DFT results

[PBE] CuSO4 (Pmn21): near-Fermi-level density of states (DOS, window half-width ≈ 0.4 eV) = 0.240 states/eV per atom, DOS spin polarization near E_F = -29.03 %, largest on-site spin moment = 0.559 μB; vs experiment: CuSO4 (Pnma): ordered moment = 1 μB (powder, for Cu, neutron diffraction)
[rev-vdW-DF2] trigonal GeBi2Sb2S7 (P3m1, #156): average electron effective mass = 0.21 m_0